DFT results

When Sc2InGaO6 [R3] is calculated with PBE, the lattice constant a is 5.333 Å, the lattice constant c is 14.32 Å, the density is 5.232 g/cm³, the mean distance to the nearest neighbour is 2.038 Å, the shortest distance from Sc to its first shell of neighbours is 2.060 Å and the longest distance from Sc to its first shell of neighbours is 2.203 Å. Experiment gives FeSb2S4 (Pnma) a = 11.423, b = 3.765, c = 14.174 Å (diffraction, on the paper's own axes). Experiment gives unstrained FeSb2S4 (berthierite, Pnma) a density of 4.6 g/cm³. We ran r²SCAN on berthierite (FeSb2S4) (uniaxial strain ∥ [100]: -0.8%) (remark: doubtful) and found that its lattice constant a is 11.22 Å, its lattice constant b is 3.650 Å, its lattice constant c is 13.90 Å, its density is 4.987 g/cm³, its mean distance to the nearest neighbour is 2.363 Å and its shortest distance from S to its first shell of neighbours is 2.247 Å.